Computed values

At the HSE level, a random substitutional alloy of Zn0.75Mg0.25Te (space group P63mc) shows a calculated energy gap of 2.49 eV. Experiment gives undoped Mg0.25Zn0.75Te (alloy, F-43m) a band gap of 2.4 eV (UV-vis-NIR transmittance). According to HSE, a random substitutional alloy of CuIn0.5Al0.5Se2 (space group I-42d) has a calculated energy gap of 1.38 eV. According to r²SCAN, Hf2S3 (hafnium sulfide) (space group Cc) has a calculated energy gap of 0.00 eV. According to r²SCAN, PbPuTiO6 (lead plutonium titanium oxide) (space group P-31c) has a calculated energy gap of 0.43 eV. At the r²SCAN level, bytízite (Cu3SbSe3) shows a calculated energy gap of 0.73 eV. Experiment gives it an optical gap of 0.95 eV (roughly, from a Tauc plot for an indirect gap, at room temperature, by optical absorption, on a powder). According to HSE, a random substitutional alloy of MgSi0.125Ge0.875As2 (space group I-42d) has a calculated energy gap of 1.60 eV. At the HSE level, a random alloy of CaAl3.6Ga0.4O7 (space group C2/c) shows a calculated energy gap of 5.65 eV. At the HSE level, a random substitutional alloy of CaVRhO4 (space group P21/c) shows a calculated energy gap of 2.67 eV. According to HSE, a random alloy of V1.5Cr0.5O3 (space group C2/c) has a calculated energy gap of 2.36 eV. According to HSE, a random substitutional alloy of ZnSi0.25Sn0.75As2 (space group I-42d) has a calculated energy gap of 1.04 eV. At the HSE level, a random alloy of SrMo0.75Fe0.25O3 (space group P4/mmm) shows a calculated energy gap of 0.72 eV. According to HSE, a random substitutional alloy of Y0.125Gd0.875VO4 (space group I41/amd) has a calculated energy gap of 4.51 eV. At the HSE level, a random substitutional alloy of SrBaTi6O13 (space group C2/m) shows a calculated energy gap of 1.38 eV. According to r2SCAN+U+rVV10, Mo3SCl7 (space group P3m1) has a calculated energy gap of 2.74 eV. According to HSE, a random substitutional alloy of LaGa0.875Ti0.125O3 (space group Pnma) has a calculated energy gap of 2.39 eV. According to HSE, a random alloy of Ca4BiSbO (space group I4/mmm) has a calculated energy gap of 1.48 eV.